DFT results

InOSn₃ in Pm3̄m ((001) in-plane biaxial strain of +1%) was studied in GAM, where its density of states within about 0.2 eV of the Fermi energy equals 0.396 states/eV per atom, its strain energy E_s equals 1.103 meV atom⁻¹ and its mean in-plane normal stress in the tension-positive convention equals 0.943 GPa.
Within DD-r²SCANH, ordered Hf₀.₇₅Zr₀.₂₅Se₂ in P3̄m1 is found to have a calculated minimum direct energy gap of 1.918 eV.
Within PET-OMat-S+D3(BJ) (machine-learned potential), I₆Na₂Pt in R3̄ (uniaxially strained by -1.5% along [112̄0]) is found to have a frequency of the lowest Γ-point optical mode (negative values denote imaginary frequencies) of 38.03 1/cm.
Fr₂H₄Mg in I4/mmm was studied in SOGGA, where its frequency of the lowest Γ-point optical mode (negative values denote imaginary frequencies) equals 49.84 1/cm, its average high-frequency dielectric constant equals 4.359, its directionally averaged long-wavelength refractive index equals 2.088 and its birefringence (n_e − n_o) equals -0.080.
Within LDA, AlGa₄N₃O₃ in Pmm2 is found to have an energy of mixing ΔE_mix (reference states: Al₅N₃O₃ and Ga₅N₃O₃, both in space group Pmm2) of 40.74 meV atom⁻¹.
AlPt₂Zn in P4/mmm was studied in optB88-vdW, where its cell volume per atom equals 14.7 A^3/atom.
cobalt monoboride in Cmcm was studied in PBEsol, where its frequency of the lowest Γ-point optical mode (negative values denote imaginary frequencies) equals 202.7 1/cm.
Within DD-PBE0, wurtzite AlAs in P63mc (-3.6% uniaxial strain along [0001]) is found to have a calculated bandgap energy of 1.87 eV. In experiments on unstrained AlAs (F-43m), the band gap is 2.16 eV.
NiAuPb2 in P-3m1 (-1.2% biaxial strain in the (10-10) plane) was studied in HSE06, where its cell volume per atom equals 21.7 A^3/atom.
AlBrI2 in Cm was studied in rVV10, where its frequency of the lowest Γ-point optical mode (negative values denote imaginary frequencies) equals 36.64 1/cm.
Within BEEF-vdW, AlTa₂Zn in Amm2 ((001) in-plane biaxial strain of +3%) is found to have a density of states within about 0.2 eV of the Fermi energy of 0.504 states/eV per atom, a mean Fermi velocity ⟨v_F⟩ of 3.649 10⁵ m/s, a strain energy E_s of 28.08 meV atom⁻¹ and a mean in-plane normal stress in the tension-positive convention of 8.821 GPa.
MoS₃Se₅W₃ in P3m1 was studied in r²SCAN+D3(BJ), where its calculated bandgap energy equals 0.71 eV.
Within r²SCAN, CaInPt₂Ti in I4̄m2 is found to have a calculated bandgap energy of 0.00 eV.
Within PBEsol, CdZn5S4Se2 in P3m1 (+1.12% shear strain between [11-20] and [1-100]) is found to have a strain energy E_s of 0.230 meV atom⁻¹ and a shear stress of 0.314 GPa.
Within PET-OMat-S (machine-learned potential), CrCu₃ in Pm3̄m is found to have a ΔE_f of 0.24 eV atom⁻¹.
Within LDA, CdCs₂HgSb₂ in P6̄m2 is found to have a calculated bandgap energy of 0.00 eV.